Computed values

Crystal & Space group & Case & Theory & Remark & Average volume per atom [Å^3/atom] & experiment \\
\hline
PbSnS$_{2}$ & Cm, monoclinic & -1.5% (010) biaxial strain & PBEsol & - & 24.2 & - \\
InGa$_{3}$N$_{3}$As & P3m1, trigonal & - & r²SCAN+rVV10 & - & 14.9 & - \\
Pb2HfTiO6 & P4mm & - & PBE+U & - & 13.9 & - \\
rock-salt ZrN & Fm-3m & - & vdW-DF-cx & - & 12.0 & volume = 11.99 Å³/atom (diffraction) \\
Ti2NbAl5 & Pmm2 & -3% biaxial strain in the (100) plane & PET-OMat-S (machine-learned potential) & - & 15.7 & - \\
vanadium(IV) oxide & Pmc2$_{1}$, orthorhombic & - & revTPSS & not the ground state & 10.8 & VO2 (P21/c): volume = 9.84 Å³/atom (diffraction) \\
Fe$_{3}$NiC & Pm$\bar{3}$m, cubic & - & PBEsol & - & 10.1 & - \\
orthorhombic dicalcium germanide & - & -1% (001) biaxial strain & PBEsol & - & 26.6 & unstrained Ca2Ge (P63mc): volume = 31.39 Å³/atom (diffraction) \\
delafossite AgAlO2 & R-3m & - & LDA & - & 10.6 & AgAlO2 (P63/mmc): volume = 11.09 Å³/atom (diffraction) \\
PbSiP$_{2}$ & P3m1, trigonal & P = 4 GPa & PBE+D3(BJ) & - & 23.0 & - \\
ordered Zr$_{0.5}$Ti$_{0.5}$Si & Pm, monoclinic & - & PBEsol & - & 16.0 & - \\
TiCl2 & P-3m1 & - & LDA & - & 17.8 & - \\